cubic intermetallic LiYAuIn (No. 216) | vdW-DF | longitudinal sound speed in the polycrystalline material 3.840 km s⁻¹ | transverse sound velocity v_t of the polycrystalline aggregate 2.049 km s⁻¹ | Debye temperature from elastic constants 247.2 K
tetragonal palladium platinum nickel germanide (PdPtNi2Ge2) (No. 99) | DFT (r2SCAN) | basal-plane ρ_e-ph at 300 K 12.93 micro-ohm cm | ρ_ph(300 K) along c 17.95 micro-ohm cm | electron-phonon coupling strength λ 0.142 | 300 K electron mean free path 19.64 nm
Hf2ZnN (R-3m) | hybrid DFT (HSE06) | calculated E_g 0.00 eV
trigonal calcium cadmium zinc selenide (Ca2CdZn3Se6) (No. 156) | DFT-PBEsol | ΔH_f -0.93 eV per atom
orthorhombic B3PAsSb (No. 44), pressurized to 3 GPa | hybrid DFT (HSE06) | calculated E_g (direct) 1.207 eV
Ba2ScSbO6 (Fm-3m), +0.75% biaxial strain in the (001) plane | PET-OMAD-S (machine-learned potential) | V/N 13.9 A^3/atom
trigonal beryllium sulfide (BeS) (No. 164) | HSE06+D3 | crystal density 2.161 g cm⁻³ | avg. NN distance r_NN 2.076 angstrom | a-axis lattice constant 3.443 angstrom | lattice parameter c 6.148 angstrom | average nearest-neighbor distance at the 4-coordinate S site 2.102 angstrom [measured: BeS (ZnS type, F-43m): density = 2.36 g/cm³]
ZrNiSn (P63mc) | DFT-PBEsol | longitudinal sound speed in the polycrystalline material 5.220 km s⁻¹ | transverse sound velocity v_t of the polycrystalline aggregate 2.963 km s⁻¹ | Debye temperature from elastic constants 374.4 K [measured: ZrNiSn (F-43m): Debye temperature = 398 K (from elastic constants, speeds of sound)]
monoclinic WO3 (P21/c), -1% uniaxial strain along [100] | hybrid DFT (HSE06) | calculated E_g (direct) 2.790 eV [measured: unstrained WO3 (P21/c): smallest direct gap = 3.5 eV (direct optical gap, photoelectrochemical)]
Ga2SeS (R3m) | DD-RSH-CAM+SOC | calculated E_g (direct) 2.409 eV
tetragonal mercury gallium aluminum telluride (HgGaAlTe4) (No. 82) | DFT-PBEsol (remark: doubtful) | orientationally averaged electronic relative permittivity ε_r,∞ 10.79 | orientationally averaged refractive index in the long-wavelength limit 3.285
hexagonal zirconium gallium nitride (Zr2GaN) (No. 194) | BLYP | density of states within about 0.2 eV of the Fermi energy 0.334 states/eV per atom